First-principles data

LDA predicts that ZrHfSiGe (No. 25) has a density of 8.778 g/cm^3, a mean nearest-neighbor separation of 2.693 angstrom, an a-axis length of 3.867 angstrom, a lattice parameter b of 7.473 angstrom, a c-axis length of 4.849 angstrom and a mean Hf-site bond distance (CN = 6) of 2.751 angstrom.
PBEsol predicts that Ta$_3$NiSi$_4$ (No. 6) has a density of 10.29 g/cm^3, a mean nearest-neighbor separation of 2.402 angstrom, an a-axis length of 4.895 angstrom, a lattice parameter b of 3.743 angstrom, a c-axis length of 6.384 angstrom and a cell angle beta (conventional cell) of 100.1 °.
PBEsol gives chalcopyrite MgSiAs$_2$ a density of 3.591 g/cm^3, a mean nearest-neighbor separation of 2.425 angstrom, an a-axis length of 5.936 angstrom, a c-axis length of 10.62 angstrom and a mean As-site bond distance (CN = 2) of 2.361 angstrom. In experiments on it, a = 5.908, c = 10.6 Å.
PBEsol predicts that RuCoRh (No. 107) has a density of 11.78 g/cm^3, a mean nearest-neighbor separation of 2.536 angstrom, an a-axis length of 2.619 angstrom and a mean Rh-site bond distance (CN = 12) of 2.620 angstrom.